Ca3Hf3Al2C2 (P-4m2), +1% uniaxial strain along [110] by MACE-MPA-0 (machine-learned potential) → volume 20.4 Å^3/atom
YTaO4 (yttrium orthotantalate) (Cmmm) by PBE → harmonic mean of the directional hole effective masses 2.428 m_0, Voigt–Reuss–Hill shear modulus 78.52 GPa, VRH Young's modulus 204.4 GPa; vs measured: YTaO4 (P2/c): Young's modulus = 182 GPa (film, nanoindentation)